Compound & Symmetry & Case & Theory & Remark & Result & experimental value \\
\hline
orthorhombic VMgO$_{3}$ & Cmcm, #63 & -3% biaxial strain in the (010) plane & DFT (r2SCAN) & - & largest local magnetic moment (spin contribution) 1.020 μ_B; 50th-percentile optical transition energy 7.437 eV; mean in-plane normal stress in the tension-positive convention -6.724 GPa & - \\
rhombohedral manganese selenide & R-3m, #166 & - & DFT (r2SCAN) & - & largest local magnetic moment (spin contribution) 4.360 μ_B & - \\
Ba2MnB2O6 & C2/m & spins ferromagnetic & SCAN & - & largest local magnetic moment (spin contribution) 4.551 μ_B & - \\
orthorhombic Co$_{3}$P$_{2}$O$_{8}$ & Cmce, #64 & - & hybrid DFT (HSE06) & - & largest local magnetic moment (spin contribution) 2.733 μ_B & Co3P2O8 (P21/c): ordered moment = 3.77 μB (single crystal, for Co, 4.2 K, single-crystal neutron diffraction) \\
rhombohedral NbFeBiSrO$_{6}$ & R3, #146 & -1.5% biaxial strain in the (0001) plane & PBEsol+U & - & largest local magnetic moment (spin contribution) 3.784 μ_B & - \\
tetragonal MnScAsO & P4/nmm, #129 & spins parallel & DFT (PBEsol) & - & largest local magnetic moment (spin contribution) 1.611 μ_B; average DOS within approximately ±0.4 eV of the Fermi level 0.379 states/eV per atom; spin polarisation of the electronic states near the Fermi level -25.79 % & - \\
monoclinic MnNaKCl$_{6}$ & C2, #5 & spins 120° spiral & hybrid DFT (HSE06) & - & largest local magnetic moment (spin contribution) 3.074 μ_B; ΔE vs. the calculation with initially parallel spins 1.117 meV per Mn atom & - \\
rhombohedral TiMn$_{2}$ZnO$_{6}$ & R3, #146 & - & r²SCANh & - & largest local magnetic moment (spin contribution) 4.478 μ_B & - \\
monoclinic manganese carbonate & P2/c, #13 & spins up-up-down & DFT (r2SCAN) & - & largest local magnetic moment (spin contribution) 4.570 μ_B; ΔE vs. the calculation with initially parallel spins -9.492 meV per Mn atom & MnCO3 (calcite, R-3c): ordered moment = 5 μB (for Mn) \\
rhombohedral ZrNiO$_{3}$ & R-3, #148 & on the lattice of NiTiO3 & DFT (PBEsol) & - & largest local magnetic moment (spin contribution) 1.509 μ_B & - \\
hexagonal AlVO$_{3}$ & P6$_{3}$/mmc, #194 & spins up-up-down-down & mBEEF & - & largest local magnetic moment (spin contribution) 1.935 μ_B; energy relative to the ferromagnetically initialized solution 0.144 meV per V atom & - \\
orthorhombic MnMg$_{3}$O$_{4}$ & Cmmm, #65 & - & DFT (LDA) & - & largest local magnetic moment (spin contribution) 4.319 μ_B & - \\
V2Sn2S7Se & P3m1 & on the lattice of Nb2Sn2S7Se & rVV10 & - & largest local magnetic moment (spin contribution) 1.178 μ_B & - \\
orthorhombic Al$_{2}$Ni$_{3}$Co & Pmmm, #47 & spins parallel & DFT (LDA) & - & largest local magnetic moment (spin contribution) 1.214 μ_B & - \\
CuF3 & C2/m & +3% shear strain between [010] and [001] & r²SCAN+D3(BJ) & - & largest local magnetic moment (spin contribution) 1.124 μ_B; 50th-percentile optical transition energy 3.580 eV; E$_{strain}$ 0.411 meV atom⁻¹; tangential stress 0.369 GPa & - \\
hexagonal gadolinia & - & +1.8% shear strain between [11-20] and [1-100] & DFT (PBEsol) & - & largest local magnetic moment (spin contribution) 6.778 μ_B; E$_{strain}$ 0.713 meV atom⁻¹; tangential stress 0.906 GPa & - \\
defect chalcopyrite manganese gallium selenide & - & spins 90° spiral & DFT (PBEsol) & - & largest local magnetic moment (spin contribution) 4.155 μ_B; ΔE vs. the calculation with initially parallel spins -7.306 meV per Mn atom & MnGa2Se4 (I-4): ordered moment = 4.8 μB (for Mn, neutron powder diffraction at 4.2 and 3 K) \\
wolframite-type nickel molybdate & P2/c, #13 & at 5 GPa & DFT (r2SCAN) & - & largest local magnetic moment (spin contribution) 1.621 μ_B & NiMoO4 (C2/m) at ambient pressure: ordered moment = 1.45 μB (for Ni, 1.5 K, neutron powder diffraction) \\
rhombohedral GdKO$_{2}$ & R-3m, #166 & - & DFT (r2SCAN) & - & largest local magnetic moment (spin contribution) 6.750 μ_B & - \\
trirutile cobalt tantalate & - & - & PBEsol+U & - & largest local magnetic moment (spin contribution) 2.651 μ_B & - \\
tetragonal europium hydride chloride & P4/nmm, #129 & - & PBE0 & - & largest local magnetic moment (spin contribution) 6.814 μ_B & - \\
trigonal ZnCoCa$_{2}$O$_{2}$S$_{2}$ & P3m1, #156 & - & B3PW91 & - & largest local magnetic moment (spin contribution) 2.539 μ_B; 50th-percentile optical transition energy 9.619 eV & - \\
tetragonal Al$_{2}$Pd$_{5}$U & I4/mmm, #139 & +2.25% biaxial strain in the (110) plane & DFT (PBEsol) & doubtful: the result may have an error that comes from the set-up or the analysis & largest local magnetic moment (spin contribution) 1.923 μ_B & - \\
hexagonal triuranium octaoxide & - & started as P-62m & HSE12s & - & largest local magnetic moment (spin contribution) 0.602 μ_B & - \\